Relaxed structures from a DFT study of Pb on Y's site in Y3Al5O12 (Ia-3d)

They can include metastable forms and reference structures, such as a clean host or a free molecule. Learned potentials proposed many of the starting structures, and made any amorphous part.

A periodic cell (Al20O48PbY11, net moment 1 μB), relaxed in HSE06 with forces of up to 0.16 eV/Å left:
80
Lattice="6.0052 6.0052 -6.0052 6.0052 6.0052 6.0052 6.0052 -6.0052 -6.0052" pbc="T T T"
O 11.61 0.617 -10.237
Al 10.504 -0.009 -9.003
Al 9.006 2.99 -9.004
O 13.229 2.459 -8.633
O 9.371 1.201 -8.401
Al 12.003 3.007 -7.495
O 8.406 3.347 -7.216
O 7.799 -0.378 -6.607
O 6.607 -4.218 -6.367
O 11.406 1.783 -6.369
O 12.612 4.21 -6.356
Al 9.012 -1.512 -6.005
Al 6.007 -0.011 -6.003
Y 9.009 1.485 -5.999
Al 9.016 4.488 -6.016
Y 15.013 4.494 -6.002
Al 12.013 5.996 -5.999
O 6.608 1.776 -5.647
O 7.788 5.625 -5.467
O 10.221 -0.377 -5.394
O 13.806 6.361 -5.396
O 8.406 -2.647 -4.795
O 14.412 2.637 -4.784
O 9.611 3.362 -4.791
Y 6.008 -2.994 -4.498
Al 5.997 2.977 -4.507
Y 12.012 2.992 -4.497
O 6.375 -0.61 -4.21
O 12.367 0.6 -4.199
O 11.646 5.393 -4.21
O 8.65 1.193 -3.609
O 15.377 4.785 -3.601
O 9.406 7.227 -3.624
O 4.788 2.386 -3.363
O 7.224 3.525 -3.371
O 13.219 8.392 -3.363
Al 9.01 -2.994 -2.997
Y 4.506 -0.011 -3
Al 7.51 -0.01 -2.998
Y 10.507 -0.01 -2.999
Al 3.001 2.995 -2.998
Al 9.01 2.974 -3
Pb 7.502 5.992 -2.995
Al 10.516 5.996 -2.998
Y 13.51 5.994 -2.998
O 4.786 -2.406 -2.63
O 10.798 2.387 -2.633
O 13.219 3.598 -2.631
O 8.651 -1.212 -2.388
O 2.635 1.201 -2.398
O 9.408 4.763 -2.374
O 6.374 0.592 -1.787
O 5.603 5.37 -1.764
O 11.646 6.598 -1.787
Y 6.011 2.98 -1.495
Al 12.007 2.997 -1.497
Y 12.008 8.999 -1.5
O 8.407 2.626 -1.202
O 3.605 3.356 -1.212
O 9.611 8.627 -1.207
O 4.221 -0.376 -0.603
O 10.22 0.356 -0.601
O 7.788 6.367 -0.527
O 11.408 4.208 -0.359
Y 3 1.494 -0.013
Al 9.011 1.493 0.009
Y 9.001 4.494 0.019
Al 6.003 5.996 0.023
Al 9.015 7.503 0.02
O 5.403 1.777 0.368
O 6.606 4.199 0.374
O 11.407 10.209 0.374
O 10.226 6.361 0.611
O 9.609 2.63 1.22
Al 6.001 2.988 1.506
O 8.639 4.784 2.407
O 4.792 3.598 2.641
Al 7.503 5.996 3.007
O 6.362 5.386 4.209
Al 6.002 5.995 5.991

A periodic cell (Al20O48PbY11, charge +1), relaxed in DD-RSH-CAM:
80
Lattice="6.0052 6.0052 -6.0052 6.0052 6.0052 6.0052 6.0052 -6.0052 -6.0052" pbc="T T T"
O 11.745 0.569 -10.177
Al 10.522 -0.001 -9.011
Al 9.016 2.999 -9.006
O 13.217 2.397 -8.638
O 9.392 1.201 -8.421
Al 12.001 2.999 -7.502
O 8.428 3.362 -7.217
O 7.796 -0.363 -6.598
O 6.594 -4.212 -6.366
O 11.425 1.785 -6.368
O 12.593 4.21 -6.368
Al 9.009 -1.502 -6.011
Y 9.005 1.5 -6.011
Al 9.02 4.495 -6.006
Y 15.011 4.504 -6.006
Al 12.005 6 -6.005
O 6.588 1.793 -5.648
O 10.232 -0.366 -5.445
O 7.804 5.63 -5.402
O 13.801 6.367 -5.418
O 8.423 -2.645 -4.799
O 14.434 2.642 -4.799
O 9.596 3.362 -4.791
Y 6.022 -2.963 -4.513
Al 5.996 3.004 -4.514
Y 12.017 3.005 -4.505
O 6.369 -0.595 -4.216
O 12.378 0.588 -4.211
O 11.628 5.415 -4.208
O 8.644 1.204 -3.596
O 15.398 4.802 -3.596
O 9.277 7.171 -3.576
O 4.803 2.412 -3.364
O 7.212 3.608 -3.379
O 13.226 8.417 -3.368
Al 8.996 -2.979 -2.994
Y 4.505 -0.001 -3.005
Al 7.503 0 -3.006
Y 10.51 -0.001 -3.005
Al 3.011 3.005 -3.01
Al 8.996 2.978 -3.017
Pb 7.508 6.005 -3.004
Al 10.499 6.005 -3.005
Y 13.513 6.004 -3.005
O 4.804 -2.413 -2.647
O 10.79 2.438 -2.641
O 13.226 3.592 -2.643
O 8.643 -1.206 -2.416
O 2.642 1.21 -2.411
O 9.277 4.837 -2.436
O 6.369 0.594 -1.795
O 5.738 5.434 -1.838
O 11.629 6.594 -1.804
Y 6.024 2.961 -1.499
Al 12.013 3.004 -1.505
Y 12.015 9.004 -1.506
O 8.423 2.643 -1.212
O 3.61 3.379 -1.219
O 9.596 8.647 -1.221
O 4.207 -0.36 -0.593
O 10.232 0.365 -0.565
O 7.804 6.378 -0.61
O 11.406 4.218 -0.38
Y 2.987 1.506 -0.043
Al 9.009 1.5 0
Y 8.993 4.497 0.037
Al 6.02 6.016 0.02
Al 12.005 6.009 -0.007
Al 9.02 7.514 -0.006
O 5.401 1.785 0.374
O 6.594 4.211 0.355
O 11.426 10.224 0.357
O 10.212 6.363 0.588
O 9.615 2.625 1.214
Al 6.008 2.999 1.498
O 8.647 4.794 2.405
O 4.785 3.565 2.634
Al 7.513 6.005 3
O 6.373 5.415 4.205
Al 6.021 5.993 5.979

A periodic cell (Al20O48PbY11, charge -1), relaxed in DD-RSH-CAM with forces of up to 0.17 eV/Å left:
80
Lattice="6.0052 6.0052 -6.0052 6.0052 6.0052 6.0052 6.0052 -6.0052 -6.0052" pbc="T T T"
O 11.501 0.627 -10.28
Al 10.482 -0.008 -9.001
O 13.234 2.551 -8.641
O 9.345 1.21 -8.416
Al 12.007 3.027 -7.5
O 8.418 3.342 -7.219
O 7.81 -0.371 -6.592
O 6.589 -4.215 -6.37
O 11.417 1.802 -6.371
O 12.601 4.214 -6.346
Al 9.016 -1.51 -6.003
Al 6.012 -0.016 -5.998
Al 11.994 -0.012 -5.985
Y 9.006 1.49 -5.998
Al 9.011 4.495 -6.031
Y 15.016 4.496 -6.002
Al 12.019 6.005 -6.001
O 6.597 1.774 -5.653
O 7.784 5.635 -5.554
O 10.204 -0.365 -5.379
O 13.817 6.36 -5.408
O 8.424 -2.64 -4.796
O 14.423 2.649 -4.779
O 9.601 3.367 -4.806
Y 6.003 -3.031 -4.495
Al 6 2.963 -4.502
Y 12.011 2.993 -4.49
O 6.372 -0.587 -4.202
O 12.353 0.595 -4.189
O 11.672 5.411 -4.215
O 8.666 1.183 -3.597
O 15.35 4.782 -3.582
O 9.518 7.276 -3.632
O 4.782 2.4 -3.36
O 7.228 3.436 -3.361
O 13.206 8.408 -3.359
Y 4.502 -0.007 -2.997
Al 7.516 -0.009 -2.998
Y 10.513 -0.009 -2.996
Al 2.995 2.994 -2.989
Al 9.025 2.98 -2.992
Pb 7.506 5.993 -2.997
Al 10.538 5.996 -2.996
Y 13.509 5.997 -2.996
Al 15.004 9.002 -3.005
O 4.78 -2.415 -2.633
O 10.813 2.375 -2.637
O 13.208 3.588 -2.632
O 8.666 -1.201 -2.397
O 2.635 1.199 -2.417
O 9.518 4.716 -2.362
O 6.374 0.57 -1.791
O 11.672 6.584 -1.78
O 5.494 5.363 -1.715
Y 6.004 3.017 -1.5
Al 12.001 2.999 -1.494
Y 12.008 9.004 -1.495
O 8.424 2.622 -1.2
O 3.568 3.336 -1.199
O 9.6 8.626 -1.192
O 4.229 -0.373 -0.59
O 10.204 0.351 -0.614
O 7.785 6.361 -0.435
O 11.444 4.2 -0.334
Al 11.994 -0.001 -0.008
Y 3.003 1.486 0.024
Al 9.017 1.495 0.01
Y 9.008 4.501 -0.015
Al 9.012 7.502 0.038
O 5.44 1.789 0.345
O 6.589 4.201 0.377
O 11.417 10.197 0.379
O 10.232 6.361 0.602
O 9.573 2.655 1.212
Al 5.996 2.991 1.505
O 8.638 4.792 2.429
O 4.809 3.614 2.65
Al 3.02 3.008 3.001
Al 7.496 5.999 3.01
O 6.348 5.396 4.203

A periodic cell (Al20O48PbY11, net moment 1 μB), relaxed in DD-RSH-CAM:
80
Lattice="6.0052 6.0052 -6.0052 6.0052 6.0052 6.0052 6.0052 -6.0052 -6.0052" pbc="T T T"
O 11.623 0.594 -10.229
Al 10.503 -0.01 -9.003
Al 9.007 2.991 -9.005
O 13.226 2.475 -8.633
O 9.37 1.199 -8.417
Al 12.003 3.009 -7.495
O 8.422 3.346 -7.217
O 7.801 -0.374 -6.591
O 6.59 -4.218 -6.367
O 11.42 1.787 -6.366
O 12.597 4.209 -6.353
Al 9.012 -1.511 -6.005
Al 6.005 -0.012 -6.003
Y 9.006 1.491 -6.003
Al 9.015 4.487 -6.017
Y 15.011 4.497 -5.999
Al 12.011 5.997 -5.999
O 6.591 1.776 -5.648
O 7.791 5.624 -5.482
O 10.219 -0.372 -5.412
O 13.806 6.36 -5.41
O 8.424 -2.646 -4.795
O 14.427 2.64 -4.785
O 9.598 3.358 -4.795
Y 6.016 -3.003 -4.499
Al 5.998 2.977 -4.506
Y 12.011 2.994 -4.498
O 6.37 -0.599 -4.206
O 12.364 0.587 -4.197
O 11.649 5.409 -4.206
O 8.654 1.189 -3.595
O 15.375 4.786 -3.585
O 9.396 7.221 -3.603
O 4.79 2.399 -3.361
O 7.221 3.512 -3.368
O 13.216 8.407 -3.363
Al 9.007 -2.994 -2.994
Y 4.502 -0.009 -2.997
Al 7.509 -0.01 -2.998
Y 10.509 -0.009 -2.998
Al 3.002 2.995 -2.997
Al 9.007 2.974 -3.002
Pb 7.508 5.995 -3.001
Al 10.514 5.995 -2.998
Y 13.513 5.996 -2.998
O 4.791 -2.419 -2.636
O 10.799 2.404 -2.636
O 13.216 3.584 -2.634
O 8.654 -1.208 -2.401
O 2.636 1.199 -2.409
O 9.395 4.769 -2.393
O 6.371 0.578 -1.79
O 5.618 5.391 -1.772
O 11.648 6.582 -1.79
Y 6.015 2.981 -1.498
Al 12.006 2.996 -1.496
Y 12.013 8.996 -1.498
O 8.423 2.627 -1.201
O 3.591 3.352 -1.207
O 9.598 8.633 -1.201
O 4.218 -0.373 -0.589
O 10.219 0.353 -0.585
O 7.791 6.365 -0.514
O 11.422 4.204 -0.355
Y 2.991 1.488 -0.006
Al 9.012 1.491 0.009
Y 8.997 4.496 0.015
Al 6.006 6 0.023
Al 9.015 7.503 0.02
O 5.416 1.781 0.364
O 6.59 4.198 0.37
O 11.419 10.203 0.37
O 10.223 6.358 0.598
O 9.596 2.633 1.216
Al 6.001 2.989 1.505
O 8.642 4.787 2.418
O 4.794 3.582 2.645
Al 7.504 5.995 3.007
O 6.359 5.398 4.205
Al 6.005 5.991 5.99
